Crystal	Space group	Case	Theory	Remark	Result	measured
Be₂SiO₄	No. 148	-	DFT (LDA)	-	atomic volume 8.6 Å³/atom	volume 8.82 Å³/atom (diffraction)
orthorhombic ZnGeN₂	-	-	AM05	-	cell length a 5.443 Å; lattice constant b 6.408 Å; unit cell dimension c 5.183 Å	a = 5.467, b = 6.446, c = 5.191 Å (powder XRD, on the paper's own axes)
cubic Laves phase NbCr₂	-	-	HSEsol	-	atomic volume 13.2 Å³/atom	volume 14.13 Å³/atom (diffraction)
MgS	F-43m	-	DFT-PBE	-	atomic volume 23.1 Å³/atom	MgS (Fm-3m): volume 17.61 Å³/atom (diffraction)
LaCoGe₃	No. 107	-	HSE06+D3	-	enthalpy of formation -0.62 eV atom⁻¹	-
zinc blende InSb	No. 216	-	PET-OMat, harmonic, on a structure that the potential relaxed and DFT didn't	without LO-TO splitting	highest phonon wavenumber at q = 0 (without LO–TO splitting) 161 cm-1	highest zone-centre phonon 184.8 cm⁻¹
NaMnF3	Pnma	-	PBE0	-	theoretical electronic band gap 5.69 eV	-
AsSeI	No. 14	-	revTPSS	-	enthalpy of formation -0.18 eV atom⁻¹	-
dolerophanite (Cu₂O(SO₄))	-	-	r²SCAN+U	-	theoretical electronic band gap 1.96 eV	-
CsLaP₄O₁₂	No. 4	-	DFT-PBE	-	enthalpy of formation -2.47 eV atom⁻¹	-
FeB-type YPt	-	-	PBE+D3	-	atomic volume 21.5 Å³/atom	-
delta-AuSn	P63/mmc	-	DFT (LDA)	-	enthalpy of formation -0.20 eV atom⁻¹	formation enthalpy -30.5 kJ/mol (at 273 K, by metal solution calorimetry)
BaCu₂GeS₄	No. 152	based on the r2SCAN crystal structure	CAM-B3LYP	-	theoretical minimum vertical gap between the valence and conduction bands 5.14 eV	band gap 2.47 eV (powder)
monoclinic Cu₂SnS₃	-	-	HSE06+D3	-	theoretical electronic band gap 0.85 eV	-
chalcopyrite CdSnAs₂	-	-	DFT-r2SCAN	-	atomic volume 28.4 Å³/atom	-
cubic La₂O₃	No. 206	-	r²SCAN0	-	theoretical minimum vertical gap between the valence and conduction bands 6.04 eV	La2O3 (C-form, Ia-3): optical gap 5.6 eV (film, onset of strong absorption, UV absorption edge)
wolframite InTaO₄	-	-	DFT-r2SCAN	-	cell length a 4.842 Å; lattice constant b 5.803 Å; unit cell dimension c 5.172 Å; beta 91.32 degrees	a = 4.826, b = 5.775, c = 5.155 Å (wolframite, powder XRD, on the paper's own axes)
Cu₄O₃	No. 141	-	rev-vdW-DF2	-	cell length a 5.867 Å; unit cell dimension c 9.863 Å	a = 5.837, c = 9.932 Å (diffraction)
InI	Cmcm	on the r2SCAN+rVV10 structure	PBE0	-	theoretical minimum vertical gap between the valence and conduction bands 2.18 eV	-
cubic spinel CdCr₂O₄	-	-	RPBE	-	atomic volume 12.0 Å³/atom	volume 11.34 Å³/atom (diffraction)
α-Zn₂SiO₄	-	-	revTPSS	-	enthalpy of formation -2.01 eV atom⁻¹	formation enthalpy -391.9 kcal/mol, or -2.428 eV/atom (willemite, 298 K)
chalcopyrite ZnSnP₂	No. 122	-	BEEF-vdW	-	enthalpy of formation -0.22 eV atom⁻¹	formation enthalpy -86.6 kJ/mol
sinoite (Si₂ON₂)	-	-	DFT-PBE	-	isotropic shear modulus 93.8 GPa; isotropic Young's modulus 227 GPa; effective isotropic Poisson ratio 0.211; elastic stiffness constant C11 304 GPa; elastic stiffness constant C12 79.7 GPa; elastic stiffness constant C13 51.5 GPa	shear modulus 92 GPa (ceramic, hot-pressed), Young's modulus 216.5 GPa (polycrystal, 100% dense, ultrasonic pulse-echo overlap and resonance), Poisson's ratio 0.2 (ceramic, extrapolated to zero porosity, MgO additive, ultrasonic phase comparison)
cubic Nb₃Sn	-	-	RPBE	-	longitudinal acoustic velocity (vL) 4.72 km/s; transverse acoustic velocity 1.78 km/s; T_Debye 224 K	Debye temperature 233.7 K (A15, partly tetragonal below about 40 K, 0 K, calorimetric, relaxation calorimetry)
LuCo₃	No. 166	-	BLYP	-	local spin moment on Lu 0.16 μ_B; local spin moment on Co 1.50 μ_B	-
Heusler Ni2HfAl	Fm-3m	-	r²SCANh	-	cell length a 6.033 Å	a = 6.081 Å (Cu2MnAl type)
B1 NaF	-	-	optB88-vdW	-	K0 51 GPa	bulk modulus 46.5 GPa (ultrasonic)
sillenite-type Bi₁₂SiO₂₀	-	-	DFT-PBEsol	-	atomic volume 15.5 Å³/atom	volume 15.63 Å³/atom (diffraction)
USi₃	No. 221	-	rVV10	-	local spin moment on U 0.00 μ_B	-
C-type Y₂O₃	-	-	vdW-DF-cx	-	enthalpy of formation -3.72 eV atom⁻¹	formation enthalpy -1905.3 kJ/mol (298 K)
chalcopyrite CdGeAs2	I-42d	on the r2SCAN+rVV10 structure	QSGW	-	theoretical electronic band gap 0.66 eV	band gap 0.53 eV
pyrochlore Y₂Ti₂O₇	-	-	revTPSS	-	K0 193 GPa	bulk modulus 170.7 GPa (single crystal, resonant ultrasound spectroscopy)